1. Fe6As4O15 (P-1): r²SCAN maximum atomic magnetic moment μ<sub>max</sub> 3.82 Bohr magnetons, magnetization 0.00 T, energy by which FM order is favored over the best competing order -233 meV per magnetic atom
2. BiMnCrO<sub>5</sub> (Pbam): r²SCAN+U (remark: the magnetic order is undecided) maximum atomic magnetic moment μ<sub>max</sub> 3.21 Bohr magnetons, magnetization 0.75 T, abs(P(E<sub>F</sub>)) 100 %, energy by which FM order is favored over the best competing order 4 meV per magnetic atom
3. hexagonal uranium(V,VI) oxide: r²SCAN maximum atomic magnetic moment μ<sub>max</sub> 0.61 Bohr magnetons, magnetization 0.00 T, abs(P(E<sub>F</sub>)) 0.00 %, energy by which FM order is favored over the best competing order -4 meV per magnetic atom
4. Mn<sub>2</sub>PdO<sub>6</sub> (Pnma): r²SCAN+U maximum atomic magnetic moment μ<sub>max</sub> 2.56 Bohr magnetons, magnetization 0.00 T, energy by which FM order is favored over the best competing order -25 meV per magnetic atom
5. Lu5Mo2O12 (C2): r²SCAN+U maximum atomic magnetic moment μ<sub>max</sub> 0.64 Bohr magnetons, magnetization 0.05 T, energy by which FM order is favored over the best competing order 92 meV per magnetic atom
6. Na<sub>4</sub>Cu<sub>2</sub>MnTiO<sub>8</sub> (P-1): r²SCAN+U (remark: the magnetic order is undecided) maximum atomic magnetic moment μ<sub>max</sub> 2.68 Bohr magnetons, magnetization 0.07 T, energy by which FM order is favored over the best competing order -31.7 meV per magnetic atom
7. Ni<sub>5</sub>GeO<sub>4</sub>(BO<sub>3</sub>)<sub>2</sub> (Pnma): r²SCAN+U maximum atomic magnetic moment μ<sub>max</sub> 1.70 Bohr magnetons, magnetization 0.00 T, energy by which FM order is favored over the best competing order -18.2 meV per magnetic atom
8. CrTe (Fm-3m): r²SCAN maximum atomic magnetic moment μ<sub>max</sub> 3.86 Bohr magnetons, magnetization 0.99 T, abs(P(E<sub>F</sub>)) 100 %, energy by which FM order is favored over the best competing order 46 meV per magnetic atom; vs experiment: CrTe (NiAs type, P63/mmc): ordered moment = 2.45 μB (for Cr); CrTe (rock salt, Fm-3m): saturation magnetisation = 0.0151 T (along [111], 300 K, approximate, 50 nm film on MgO(111), SQUID magnetometry)
9. Cu<sub>8</sub>ZnCoTa<sub>6</sub>O<sub>24</sub> (P1): r²SCAN+U maximum atomic magnetic moment μ<sub>max</sub> 2.61 Bohr magnetons, magnetization 0.00 T, energy by which FM order is favored over the best competing order -4 meV per magnetic atom
10. langasite Ba<sub>3</sub>Fe<sub>3</sub>TaSi<sub>2</sub>O<sub>14</sub>: r²SCAN+U (remark: the magnetic order is undecided) maximum atomic magnetic moment μ<sub>max</sub> 3.81 Bohr magnetons, magnetization 0.17 T, energy by which FM order is favored over the best competing order -20 meV per magnetic atom
11. BaLu<sub>2</sub>MnO<sub>5</sub> (Pnma): r²SCAN+U maximum atomic magnetic moment μ<sub>max</sub> 3.95 Bohr magnetons, magnetization 0.00 T, energy by which FM order is favored over the best competing order -3 meV per magnetic atom
12. Cu<sub>2</sub>NiTiO<sub>4</sub> (P2/c): r²SCAN+U maximum atomic magnetic moment μ<sub>max</sub> 1.67 Bohr magnetons, magnetization 0.00 T, energy by which FM order is favored over the best competing order -3 meV per magnetic atom
13. MgVSiO4 (Imma): r²SCAN+U maximum atomic magnetic moment μ<sub>max</sub> 2.13 Bohr magnetons, magnetization 0.00 T, energy by which FM order is favored over the best competing order -234 meV per magnetic atom
14. BeV<sub>2</sub>O<sub>4</sub> (I4<sub>1</sub>/a): r²SCAN+U maximum atomic magnetic moment μ<sub>max</sub> 1.43 Bohr magnetons, magnetization 0.00 T, energy by which FM order is favored over the best competing order -120 meV per magnetic atom
15. VB<sub>2</sub>O<sub>4</sub> (Cc): r²SCAN+U maximum atomic magnetic moment μ<sub>max</sub> 2.19 Bohr magnetons, magnetization 0.00 T, energy by which FM order is favored over the best competing order -18 meV per magnetic atom
16. FGaT (P6<sub>3</sub>/mmc): PBEsol (remark: the magnetic order is undecided) maximum atomic magnetic moment μ<sub>max</sub> 2.20 Bohr magnetons, magnetization 0.60 T, abs(P(E<sub>F</sub>)) 42 %, energy by which FM order is favored over the best competing order 2 meV per magnetic atom; vs experiment: ordered moment = 1.76 μB (for Fe, 2 K, saturation magnetisation), saturation moment per atom = 0.8403 μB (single crystal, 3 K, vibrating sample magnetometry)